{"compound": "V2H", "space_group": "I41/amd", "system": "+1% biaxial strain in the (100) plane", "method": "PBE", "average DOS within approximately ±0.4 eV of the Fermi level [states/eV per atom]": 0.729, "total energy per atom referenced to zero strain [meV atom⁻¹]": 1.797, "mean in-plane normal stress in the tension-positive convention [GPa]": 3.295}
{"compound": "Co8Ge5Si3", "space_group": "R3", "method": "PBE", "average DOS within approximately ±0.4 eV of the Fermi level [states/eV per atom]": 0.468}
{"compound": "Ni₂PdZrSi₄", "space_group": "Pm", "method": "PBEsol", "average DOS within approximately ±0.4 eV of the Fermi level [states/eV per atom]": 0.423}
{"compound": "Ni₈PdFe₂Mn", "space_group": "P4mm", "method": "vdW-DF-cx", "average DOS within approximately ±0.4 eV of the Fermi level [states/eV per atom]": 0.880, "spin polarisation near the Fermi level [%]": -39.29, "max. atomic spin moment ms [Bohr magnetons]": 3.178}
{"compound": "TiRuSi", "space_group": "Pnma", "method": "TPSS", "average DOS within approximately ±0.4 eV of the Fermi level [states/eV per atom]": 0.566}
{"compound": "ordered NbSTe₀.₅Se₀.₅", "space_group": "R3m", "system": "biaxial ε∥ = +0.75%, (0001) plane", "method": "PBE+D3(BJ)", "average DOS within approximately ±0.4 eV of the Fermi level [states/eV per atom]": 0.742, "mean in-plane normal stress in the tension-positive convention [GPa]": 1.556}
{"compound": "RuZrSr₂O₆", "space_group": "P4/mbm", "method": "PBE", "average DOS within approximately ±0.4 eV of the Fermi level [states/eV per atom]": 0.265, "spin polarisation near the Fermi level [%]": -47.33, "max. atomic spin moment ms [Bohr magnetons]": 1.395, "E − E(I4/m ordering) [meV atom⁻¹]": 15.81}
{"compound": "fcc cobalt", "system": "AFM, alternating (001) planes", "method": "PBE", "average DOS within approximately ±0.4 eV of the Fermi level [states/eV per atom]": 2.166, "max. atomic spin moment ms [Bohr magnetons]": 1.387, "expt.": "Co (cubic close-packed (fcc), nanocrystalline, Fm-3m): ordered moment 1.8 μB (film, 21.6 nm, for Co, 300 K, SQUID magnetometry)"}
{"compound": "Rb4Au7Sn2", "space_group": "R-3m", "system": "+0.75% biaxial strain in the (11-20) plane", "method": "PBE", "average DOS within approximately ±0.4 eV of the Fermi level [states/eV per atom]": 0.263, "total energy per atom referenced to zero strain [meV atom⁻¹]": 0.545, "mean in-plane normal stress in the tension-positive convention [GPa]": 0.348}
{"compound": "Cd₃Ag₂Au₃Pd₄", "space_group": "P-3m1", "system": "in the unit cell of Pd₄Au₃Ag₂In₃", "method": "PBEsol", "average DOS within approximately ±0.4 eV of the Fermi level [states/eV per atom]": 0.333}
{"compound": "PtRhO₄", "space_group": "Pmmm", "system": "biaxial ε∥ = +1.2%, (001) plane", "method": "PBEsol", "average DOS within approximately ±0.4 eV of the Fermi level [states/eV per atom]": 0.612}
{"compound": "ordered Hf₁.₅Zr₀.₅NbN₃", "space_group": "P3m1", "method": "LAK", "average DOS within approximately ±0.4 eV of the Fermi level [states/eV per atom]": 0.365}
{"compound": "TaMoSi₂", "space_group": "Pmm2", "system": "at 2.5 GPa", "method": "optB88-vdW", "average DOS within approximately ±0.4 eV of the Fermi level [states/eV per atom]": 0.566}
{"compound": "Ga₃Sc₄PN₈", "space_group": "Pm", "method": "LDA", "average DOS within approximately ±0.4 eV of the Fermi level [states/eV per atom]": 0.184}
{"compound": "Ta₆AsP₅", "space_group": "P-62m", "system": "+2% uniaxial deformation along [0001]", "method": "PBEsol", "average DOS within approximately ±0.4 eV of the Fermi level [states/eV per atom]": 0.314, "total energy per atom referenced to zero strain [meV atom⁻¹]": 5.262, "uniaxial stress σ (positive in tension) [GPa]": 5.743}
{"compound": "In", "space_group": "C2/m", "method": "PBE", "average DOS within approximately ±0.4 eV of the Fermi level [states/eV per atom]": 0.483, "energy per atom referenced to the R-3m structure [meV atom⁻¹]": 1.64}
{"compound": "orthorhombic dimolybdenum carbide", "method": "r2SCAN", "average DOS within approximately ±0.4 eV of the Fermi level [states/eV per atom]": 0.550}
{"compound": "Sn₃SiGe₂N₆", "space_group": "C2/m", "method": "r2SCAN", "average DOS within approximately ±0.4 eV of the Fermi level [states/eV per atom]": 0.104}
{"compound": "CuSn2ZnO4", "space_group": "P4/nmm", "method": "r²SCAN+D3(BJ)", "average DOS within approximately ±0.4 eV of the Fermi level [states/eV per atom]": 0.181, "spin polarisation near the Fermi level [%]": -15.02}
{"compound": "W₃NbS₇Se", "space_group": "P3m1", "system": "-1% uniaxial deformation along [1-100]", "method": "PBE", "average DOS within approximately ±0.4 eV of the Fermi level [states/eV per atom]": 0.190}
{"compound": "Nb₅C₆", "space_group": "P6₃/mcm", "method": "LDA", "average DOS within approximately ±0.4 eV of the Fermi level [states/eV per atom]": 0.330}
{"compound": "Mo₂Ti₂C₃Si", "space_group": "P6₃/mmc", "system": "biaxial ε∥ = -1.6%, (0001) plane", "method": "PBE", "average DOS within approximately ±0.4 eV of the Fermi level [states/eV per atom]": 0.459, "total energy per atom referenced to zero strain [meV atom⁻¹]": 8.341, "mean in-plane normal stress in the tension-positive convention [GPa]": -7.302}
{"compound": "CsCl-type NiMn", "method": "LDA", "remark": "not the ground state", "average DOS within approximately ±0.4 eV of the Fermi level [states/eV per atom]": 1.047, "max. atomic spin moment ms [Bohr magnetons]": 2.774}
{"compound": "Mo₃Ti₃CN₅", "space_group": "P3m1", "method": "PBE", "average DOS within approximately ±0.4 eV of the Fermi level [states/eV per atom]": 0.493}
{"compound": "V₅HfCN₅", "space_group": "P3m1", "system": "biaxial ε∥ = -2.4%, (0001) plane", "method": "PBE", "average DOS within approximately ±0.4 eV of the Fermi level [states/eV per atom]": 0.573, "total energy per atom referenced to zero strain [meV atom⁻¹]": 18.26, "mean in-plane normal stress in the tension-positive convention [GPa]": -13.22}
{"compound": "MoSb₂", "space_group": "Pnnm", "method": "PBEsol", "average DOS within approximately ±0.4 eV of the Fermi level [states/eV per atom]": 0.880}
{"compound": "MoRe₂O₉", "space_group": "Cmmm", "system": "in the unit cell of W₂MoO₉", "method": "PBE", "remark": "doubtful", "average DOS within approximately ±0.4 eV of the Fermi level [states/eV per atom]": 0.307}
{"compound": "ordered Hf₀.₂₅Ti₀.₇₅Si₂", "space_group": "C222", "system": "biaxial ε∥ = +2%, (001) plane", "method": "r2SCAN", "average DOS within approximately ±0.4 eV of the Fermi level [states/eV per atom]": 0.334}
{"compound": "Ni₂Fe", "space_group": "Cmmm", "method": "PBEsol", "average DOS within approximately ±0.4 eV of the Fermi level [states/eV per atom]": 0.905, "spin polarisation near the Fermi level [%]": -58.01, "max. atomic spin moment ms [Bohr magnetons]": 2.770}
{"compound": "barium manganese arsenide", "space_group": "I4/mmm", "system": "AFM, alternating (001) planes", "method": "PBE", "average DOS within approximately ±0.4 eV of the Fermi level [states/eV per atom]": 0.739, "max. atomic spin moment ms [Bohr magnetons]": 2.038, "energy relative to the FM-initialized state [meV per Mn atom]": 5.12, "expt.": "BaMn2As2 (tetragonal ThCr2Si2-type, I4/mmm): ordered moment 3.88 μB (for Mn, 10 K, neutron powder diffraction)"}
{"compound": "V₃Ta₅N₈", "space_group": "Fmm2", "system": "under +2.25% shear between [001] and [100]", "method": "PBE", "average DOS within approximately ±0.4 eV of the Fermi level [states/eV per atom]": 0.128, "total energy per atom referenced to zero strain [meV atom⁻¹]": 3.609, "tangential stress [GPa]": 5.042}
{"compound": "Ni₂Co₃Si₁₀", "space_group": "I4/mmm", "method": "LAK", "average DOS within approximately ±0.4 eV of the Fermi level [states/eV per atom]": 0.195}